We ran r2SCAN on GdAg2 intermetallic (space group I4/mmm) and found that its volume is 21.8 Å³ per atom. In the lab, it shows a volume of 21.84 Å³/atom (diffraction). When rock-salt SnTe (space group Fm-3m) is calculated with PBEsol, the volume is 31.1 Å³ per atom. Measurements on it find a volume of 31.55 Å³/atom (diffraction).